zinc hafnium oxide (Zn$_2$HfO$_4$) in Fd$\bar{3}$m, cubic by SevenNet-0+D3(BJ) (machine-learned potential) -> E$_f$ -2.23 eV/atom
vanadium oxide (V$_2$O$_5$), sheet, uniaxially strained by -1.5% along a shortest lattice vector by r²SCAN -> conduction band minimum below the vacuum level 6.63 eV
frankdicksonite (BaF$_2$) by HSE06+SOC -> calculated E$_g$^dir 8.633 eV [lab value: smallest direct gap = 11.0 eV (fluorite, single crystal, Γ15-Γ1 interband transition, above exciton peak, reflection spectra)]
copper zinc gallium selenide (CuZn$_2$GaSe$_4$) in R3m, rhombohedral by LDA -> calculated VBM–CBM gap 0.00 eV
niccolite (NiAs), pressurized to 5 GPa by PBEsol -> average volume per atom 13.5 A^3/atom [lab value: NiAs (P63/mmc) at ambient pressure: volume = 14.07 Å³/atom (diffraction)]
dhcp Pd by vdW-DF2 -> average volume per atom 17.2 A^3/atom [lab value: Pd (Fm-3m): volume = 14.71 Å³/atom (diffraction)]
magnesium bromide (MgBr$_2$) in R$\bar{3}$m, rhombohedral by revPBE+D3 -> bulk modulus 28 GPa
gallium aluminum nitride (Ga$_2$AlN$_3$) in P3m1, trigonal, +1.5% equibiaxial strain in (0001) by PBEsol -> calculated E$_g$^dir 2.153 eV [lab value: Ga2AlN3 (alloy, P63mc): band gap = 4.09 eV (film, photoluminescence peak)]